O6SbSr3 (R-3) | r2SCAN | zz component of the Sr electric-field-gradient tensor in its principal axis system 3.47 ×10²¹ V/m² | asymmetry parameter of the electric field gradient at Sr 0.75 | Sr NQCC (absolute value) 25.6 MHz | highest nuclear quadrupole resonance frequency of strontium 4.06 MHz
MoTi6V2 (P-1) | r2SCAN | compression modulus 119 GPa
Sr2Np2O7 (P21/m) | r2SCAN | electron effective mass mn* (density of states) 19 mₑ | effective density of states at the conduction band edge at 300 K 2.1e+21 cm^-3 | CB1–CB2 separation within the CBM spin channel 0.00 eV | mh* 10 mₑ | valence-band density-of-states effective mass 10 mₑ | effective density of states at the valence band edge at 300 K 8.4e+20 cm^-3
hexagonal Ga2S3 (P61) | r2SCAN | dE_g/dP 61.3 meV/GPa | computed volume deformation potential of the band gap aV -2.23 eV | computed volume deformation potential of the minimum direct band gap -2.23 eV | bulk modulus of elasticity 36.5 GPa [measured: Ga2S3 (Cc): bulk modulus = 47 GPa (powder, high-pressure X-ray diffraction)]